{"compound": "TaSn₂S₂Se₄", "space_group": "C2/m, monoclinic", "system": "+2.25% [010]/[100] shear strain", "method": "TASK", "DOS within ~0.2 eV of EF [states/eV per atom]": 0.161}
{"compound": "Rb2SiF6", "space_group": "Fm-3m", "method": "r²SCAN", "volume [Å³ per atom]": 16.5}
{"compound": "InAl₃As₄", "space_group": "Amm2, orthorhombic", "method": "HSE06", "calculated density [g/cc]": 4.260, "avg. NN distance rNN [Å]": 2.476}
{"compound": "NaZrPO₅", "space_group": "C2/c, monoclinic", "method": "HSE06", "unit-cell edge length a [Å]": 7.039, "b [Å]": 8.714, "c [Å]": 7.486, "calculated density [g/cc]": 3.614, "avg. NN distance rNN [Å]": 1.733, "β angle of the conventional unit cell [deg]": 115.7}
{"compound": "Pb₃O₄", "space_group": "Pbam, orthorhombic", "system": "under uniaxial strain of +0.5% in the [100] direction", "method": "HSE06", "volume [Å³ per atom]": 17.5, "measured": "unstrained Pb3O4 (P42/mbc): volume = 18.20 Å³/atom (293 K, diffraction)"}
{"compound": "Ba₂LaRuO₆", "space_group": "R-3, rhombohedral", "system": "uniaxial [1-100] strain of +1.6%, laterally clamped", "method": "TASK", "maximum site-projected spin moment [μ_B]": 2.184, "measured": "unstrained Ba2LaRuO6 (P-1): ordered moment = 1.96 μB (powder, for Ru, neutron diffraction)"}
{"compound": "Ti₂Ir₆B", "space_group": "Fm-3m, cubic", "method": "HSE06", "remark": "doubtful: it includes the strain energy of another functional's geometry", "ΔEf [eV per atom]": -0.86}
{"compound": "YAs", "space_group": "Pm-3m", "system": "on the lattice of YSb", "method": "LDA", "calculated bandgap energy [eV]": 0.00}
{"compound": "Ti₂TeSe", "space_group": "P-6m2, hexagonal", "system": "lattice fixed to that of Zr₂TeSe", "method": "PBEsol+DMFT", "calculated bandgap energy [eV]": 0.00}
{"compound": "MoSi2C3", "space_group": "Cmc21", "method": "TM", "remark": "doubtful: it includes the strain energy of another functional's geometry", "ΔEf [eV per atom]": 0.15}
{"compound": "Ag₂FeCuP₂O₈", "space_group": "P-4, tetragonal", "method": "HSE06", "remark": "doubtful: it relaxed to a cell whose proportions differ from the given one's by over 8%", "volume [Å³ per atom]": 14.1}
{"compound": "Cu₂CdSnSeTe₃", "space_group": "Cm, monoclinic", "method": "HSE06", "calculated bandgap energy [eV]": 0.62}
{"compound": "MgS", "space_group": "R3m", "method": "HSE06", "volume [Å³ per atom]": 22.7, "measured": "MgS (Fm-3m): volume = 17.61 Å³/atom (diffraction)"}
{"compound": "CaNiCl₆", "space_group": "R-3, rhombohedral", "method": "LDA", "calculated bandgap energy [eV]": 0.66}
{"compound": "CoCu₆", "space_group": "R-3, rhombohedral", "method": "PBEsol", "net magnetization [Bohr magnetons per atom]": 0.19}
{"compound": "SrCF", "space_group": "C2/m, monoclinic", "method": "PBEsol", "volume [Å³ per atom]": 17.3}
{"compound": "Si₂H₄O₂SSe", "space_group": "Pc, monoclinic", "method": "rVV10", "ΔEf [eV per atom]": -0.48}
{"compound": "AlI₂Br", "space_group": "C2/m, monoclinic", "method": "GLLB-SC", "calculated bandgap energy [eV]": 5.82}
{"compound": "In₄PAsBiSb", "space_group": "Pm, monoclinic", "method": "r²SCAN", "unit-cell edge length a [Å]": 7.765, "b [Å]": 4.467, "c [Å]": 7.774, "calculated density [g/cc]": 5.861, "avg. NN distance rNN [Å]": 2.685, "β angle of the conventional unit cell [deg]": 109.7}
{"compound": "SrRu₂Sn₂", "space_group": "I4/mmm, tetragonal", "method": "PBEsol", "volume [Å³ per atom]": 22.4}
{"compound": "LaFCl₂", "space_group": "R3m, rhombohedral", "method": "HSE06+BSE", "remark": "doubtful", "lowest direct exciton binding energy [eV]": 1.417, "spectral position of the lowest-energy bright exciton [eV]": 4.726, "n(589 nm) with excitonic effects": 1.881}
{"compound": "Ti₆O", "space_group": "P-31m, trigonal", "system": "uniaxial [0001] strain of +2%, laterally clamped", "method": "PBEsol", "DOS within ~0.2 eV of EF [states/eV per atom]": 0.791, "energy relative to the unstrained structure [meV atom⁻¹]": 5.072, "σ_uniaxial (tensile > 0) [GPa]": 5.193}
{"compound": "TiRuSi", "space_group": "Pnma, orthorhombic", "system": "under uniaxial strain of -1% in the [010] direction", "method": "HSE12s", "calculated bandgap energy [eV]": 0.00}
{"compound": "W2CoPd4Cu", "space_group": "P4/mmm", "method": "PBEsol+DMFT", "long-time d-shell moment in the paramagnet (maximum over sites) [μ_B]": 0.410, "highest instantaneous on-site magnetic moment of the d electrons [μ_B]": 1.517, "quasiparticle mass enhancement": 1.105}